DFT results

* Ba2 O15 P5 Rb1 in Pc: vdW-DF-cx volume 15 Å³/atom [expt.: volume 14.94 Å³/atom (173 K, diffraction)]